Computed values

According to MACE-MPA-0 (machine-learned potential), ScGa2BN4 (Cm) has a volume of 10.7 Å³ per atom.
According to PBE, ordered Hf0.5Zr0.5O2 (R-3m) has a volume of 11.0 Å³ per atom.
According to PBEsol, Sn3Si4Ge7 (Cm) has a volume of 24.2 Å³ per atom.
According to r²SCAN, ordered Ga0.5Al0.5P (P-4m2) has a volume of 20.4 Å³ per atom.
According to PBE, ordered Si0.5Ge0.5 (P6_3/mmc) has a volume of 18.6 Å³ per atom.
At the PBE level, SnGeSi2O8 (C2) (+2% uniaxial strain along [100]) shows a volume of 16.4 Å³ per atom.
According to MACE-MPA-0 (machine-learned potential), AlCNi3 (Pm-3m) has a volume of 10.7 Å³ per atom.
According to PET-OMAD-S (machine-learned potential), In3GaAs4 (R3m) (+3.6% uniaxial strain along [0001]) has a volume of 27.4 Å³ per atom.
According to PBE+D3(BJ), ReSnS2Se2 (P3m1) has a volume of 20.7 Å³ per atom.
According to optB88-vdW, 1T-hafnium diselenide has a volume of 25.6 Å³ per atom.
According to PET-OMat-S (machine-learned potential), AlTaO4 (Pbcn) (-3% biaxial strain in the (100) plane) has a volume of 9.9 Å³ per atom. Experiment gives unstrained AlTaO4 (Pbcn) a volume of 10.06 Å³/atom (diffraction).
According to PET-OMat-S (machine-learned potential), trimolybdenum phosphide (Mo3P) (I-42m) has a volume of 14.6 Å³ per atom. Experiment gives Mo3P (I-42m) a volume of 14.46 Å³/atom (173 K, diffraction).